First-principles data

PbPdF₆ (space group R3̄) / r2SCAN+rVV10 / calculated lowest direct bandgap 2.25 eV
Cs3BaSbTe (space group P3m1) / DFT (r2SCAN) / calculated lowest direct bandgap 1.79 eV
TlMgSiTe₃ (space group P3̄1m) / r2SCAN+rVV10 / calculated lowest direct bandgap 1.59 eV
PdSeS (space group Pca2₁) / hybrid DFT (HSE06) / calculated lowest direct bandgap 1.79 eV [experiment: PdSeS (alloy, Pbca): band gap 0.65 eV]
CaAl2O4 (space group Fd-3m) / hybrid DFT (HSE06) / calculated lowest direct bandgap 6.32 eV / density ρ 3.50 g cm⁻³ [experiment: CaAl2O4 (P21/c): density 2.98 g/cm³ (printed as relative density)]
AlPaTiO₆ (space group P312) / hybrid DFT (HSE06) / calculated lowest direct bandgap 4.65 eV
cesium hexafluorovanadate(V) (space group R3̄m) / hybrid DFT (HSE06) / calculated lowest direct bandgap 5.07 eV
potassium isocyanate (space group R3̄m) / hybrid DFT (HSE06) / calculated lowest direct bandgap 5.69 eV
NaMg3SiAs (space group P4/nmm) / hybrid DFT (HSE06) / calculated lowest direct bandgap 1.10 eV / density ρ 2.48 g cm⁻³ / formation energy ΔEcp relative to the most competing phases 0 meV per atom
thallium(I) chlorate (space group R3m) / hybrid DFT (HSE06) / calculated lowest direct bandgap 5.66 eV / calculated fundamental gap including spin–orbit effects 5.41 eV
NaAcS₂ (space group I4₁/amd) / hybrid DFT (HSE06) / calculated lowest direct bandgap 3.67 eV
LiBH4 (space group Pnma) / hybrid DFT (HSE06) / calculated lowest direct bandgap 8.44 eV
NaMoO₃(OH)·H₂O (space group P2₁) / hybrid DFT (HSE06) / calculated lowest direct bandgap 3.78 eV
TlAgTe (space group Pnma) / DFT-PBEsol / calculated lowest direct bandgap 0.62 eV
KNaSb2S4 (space group C2) / DFT (r2SCAN) / calculated lowest direct bandgap 1.65 eV
zinc metagermanate (space group R3̄c) / hybrid DFT (HSE06) / calculated lowest direct bandgap 3.83 eV / density ρ 6.55 g cm⁻³ / formation energy ΔEcp relative to the most competing phases 124 meV per atom